Formula, Space group, System, Functional, Remark, Result, measured
NaLiTe, "Pnma, no. 62", -, HSE06, -, volume per atom 24.4 Å³/atom, volume 25.07 Å³/atom (diffraction)
CrRh, Cmmm, "(100) surface, 11.4 Å film", r²SCAN, doubtful, mean NN distance 2.353 angstrom; distance between the top and bottom atomic planes of the slab 10.68 angstrom; shortest interatomic distance d_min 2.113 angstrom, -
Ti5WGe2Si2, Cmmm, -, HLE17, -, calculated bandgap 0.00 eV, -
Ca₂Ni(001) slab, "Cmcm, no. 63", d_slab = 11.9 Å, r²SCAN, -, mean NN distance 2.679 angstrom; distance between the top and bottom atomic planes of the slab 10.58 angstrom; shortest interatomic distance d_min 2.225 angstrom, -
barium pyrovanadate, "C2/m, no. 12", -, HSE06, -, unit-cell parameter a 7.953 angstrom; b 10.22 angstrom; unit-cell parameter c 5.089 angstrom; ρ 3.987 g/cc; mean NN distance 1.865 angstrom; lattice parameter β (conventional cell) 100.4 °, -
RuNi₅(010) slab, "Pmmn, no. 59", d_slab = 7.5 Å, r²SCAN, -, surface energy σ 2.38 J m-2, -
HfV₂P(110) slab, "Cmcm, no. 63", d_slab = 12.6 Å, BEEF-vdW, -, WF 4.03 eV, -
Ga5Al3N5P3, P3m1, "Si substituting for Ga (site 4 of 5), 1 in 15", PBEsol, -, ΔE_sub 0.08 eV, -
PbFCl-type NdSeF, -, "neutral copper interstitial (Cuᵢ), supercell of 24 atoms", PBEsol, -, greatest distance moved by any host atom 0.089 angstrom, -
HfTiWGe₆, "P2, no. 3", "neutral titanium antisite on the tungsten site (Ti_W), 36 atoms per supercell, pure elements as reference", vdW-DF-cx, doubtful: it includes the strain energy of another functional's geometry, formation energy E_f -1.58 eV, -
CaRh₆As₄, "P6̄m2, no. 187", -, r²SCAN, -, density of electronic states g(E) within roughly 0.4 eV on either side of the Fermi level 0.452 states/eV per atom, -
La₄N₂O₃, "C2/m, no. 12", "neutral lanthanum-site vacancy (V_La) (6-fold site), supercell of 45 atoms", HISS, -, calculated occupied-unoccupied gap 1.873 eV; M_tot per cell 3 Bohr magnetons; largest single-site spin moment (m_max) 0.893 Bohr magnetons, -
Ti₅TaSb₂, "P4̄m2, no. 115", -, r²SCAN, -, density of electronic states g(E) within roughly 0.4 eV on either side of the Fermi level 1.296 states/eV per atom, -
RbMnCl2Br, I4/mcm, "neutral Rb vacancy, 40-atom cell, from the pure elements", LDA, doubtful: it includes the strain energy of another functional's geometry, formation energy E_f 4.68 eV, -
BaLaAlS4, P21/m, "Zr substituting for La, 1 in 4", PBEsol, -, calculated maximum bandgap in the neighbourhood of the Fermi energy 1.395 eV; calculated occupied-unoccupied gap 0.000 eV, -
La₂PtNiZn₄, "Amm2, no. 38", -, PET-OMat-S (machine-learned potential), -, K0 70 GPa, -